Simulation summary

Task: estimate the r²SCAN result for NaTl2LuF6 [Pmma].
Answer: total magnetic moment per atom 0.0 μ_B/atom

Task: estimate the r²SCAN result for Zr2Nb2MoB4 [Immm] (no spin).
Answer: V/N 13 Å^3/atom

Task: estimate the r²SCAN result for ordered Na1.5Li0.5O [P42/mnm].
Answer: crystallographic density Dx 2.09 g/cm³ and cohesive energy 3.15 eV atom⁻¹

Task: estimate the r²SCAN result for U2Ni3B [P63/mmc].
Answer: crystallographic density Dx 13.79 g/cm³, energy above the lowest-energy combination of other phases 142 meV atom⁻¹, cohesive energy 5.39 eV atom⁻¹ and density of states at the Fermi level 0.92 per eV per atom

Q: What does r²SCAN give for Ag2BCl5 [P-1]?
A: The total magnetic moment per atom is 0.0 μ_B/atom.

Q: What does r²SCAN give for lithium oxide [P63mc]?
A: The total magnetic moment per atom is 0.0 μ_B/atom.

Q: What does PBE give for Ta2Nb2B3C [Cmcm]?
A: The crystallographic density Dx is 10.74 g/cm³, the energy above the lowest-energy combination of other phases is 28 meV atom⁻¹, the cohesive energy is 7.84 eV atom⁻¹ and the density of states at the Fermi level is 0.38 per eV per atom.

Task: estimate the r²SCAN result for KCu2TaSe4 [Ama2].
Answer: V/N 26 Å^3/atom
Measurements on it find a volume of 25.52 Å³/atom (diffraction).

Q: What does r2SCAN+rVV10 give for iron(II) iodide [Ibam]?
A: The largest atomic magnetic moment is 3.42 Bohr magnetons, the Js is 0.00 T and the E(lowest non-FM order) − E(FM) is -9.9 meV per magnetic atom.
Measurements on FeI2 (CdI2 type, P-3m1) find an ordered moment of 3.7 μB (for Fe).

Task: estimate the r2SCAN+rVV10 result for KSrHgSb [F-43m].
Answer: total magnetic moment per atom 0.0 μ_B/atom

Task: estimate the r2SCAN+rVV10 result for Na3YCl6 [R-3].
Answer: formation energy from the elements -2.4 eV atom⁻¹

Q: What does r2SCAN+rVV10 give for TlCu2NbS4 [P2]?
A: The V/N is 24 Å^3/atom.